Computed values

* RbLaEuF6 (P-6): r2SCAN meta-GGA V/N 15.9 Å³ per atom
* ordered Na<sub>0.5</sub>Li<sub>0.5</sub>Cl (P-4m2): r2SCAN0 total magnetic moment per atom 0.00 μB/atom
* Rh<sub>2</sub>MnSi (Pnma): r2SCAN meta-GGA enthalpy of formation -0.67 eV per atom
* HfGe2O6 (P-31m): DFT (PBE) enthalpy of formation -2.20 eV per atom
* TiSiO<sub>4</sub> (I4<sub>1</sub>md): HSE06 hybrid DFT calculated energy gap 3.43 eV
* Tl<sub>2</sub>Y<sub>2</sub>SnS<sub>5</sub> (R3m): r2SCAN with spin-orbit coupling r²SCAN band gap including spin–orbit coupling 0.41 eV
* Rb<sub>2</sub>CrBr<sub>4</sub> (I4/mmm): r2SCAN+U V/N 38.5 Å³ per atom
* LiFeO<sub>2</sub> (P2<sub>1</sub>): r2SCAN+U largest local moment 3.72 μB, magnetisation μ<sub>0M</sub> 0.00 T, energy gain of the FM state over the most stable alternative spin configuration -261.6 meV per magnetic atom; vs experimental value: LiFeO2 (tetragonal, I41/amd): ordered moment = 4.5 μB (for Fe, 77 K)
* K<sub>2</sub>CuNbSe<sub>4</sub> (Fddd): DFT (PBE) ρ<sub>calc</sub> 3.75 g/cm3, energy above the lowest-energy combination of other phases 8 meV per atom, E<sub>coh</sub> 3.79 eV per atom
* rutile FeF2 (P42/mnm): r2SCAN+U enthalpy of formation -2.54 eV per atom; vs experimental value: formation enthalpy = -711.3 kJ/mol (298 K)
* PrInTe2 (R-3m): DFT (PBE) V/N 36.6 Å³ per atom
* Hf5NiOs4 (Cmcm): r2SCAN meta-GGA ρ<sub>calc</sub> 16.76 g/cm3, energy above the lowest-energy combination of other phases 30 meV per atom, E<sub>coh</sub> 7.58 eV per atom, total density of states (TDOS) at E<sub>F</sub> 0.20 per eV per atom
* Ba2SnTeO6 (R-3): r2SCANh calculated minimum direct energy gap 2.63 eV, ρ<sub>calc</sub> 6.86 g/cm3, energy above the lowest-energy combination of other phases 151 meV per atom
* KCu<sub>2</sub>I<sub>3</sub> (Cmcm): HSE06 hybrid DFT calculated energy gap 3.65 eV
* YbBi<sub>2</sub>O<sub>4</sub>Cl (P4/mmm): r2SCAN meta-GGA total magnetic moment per atom 0.00 μB/atom; vs experimental value: saturation moment per atom = 0.225 μB (tetragonal P4/mmm, powder, in a saturating field, 0.4 K, isothermal magnetization up to 70 kOe)
* In<sub>3</sub>BrCl<sub>2</sub> (Cmcm): r2SCAN+rVV10 V/N 29.1 Å³ per atom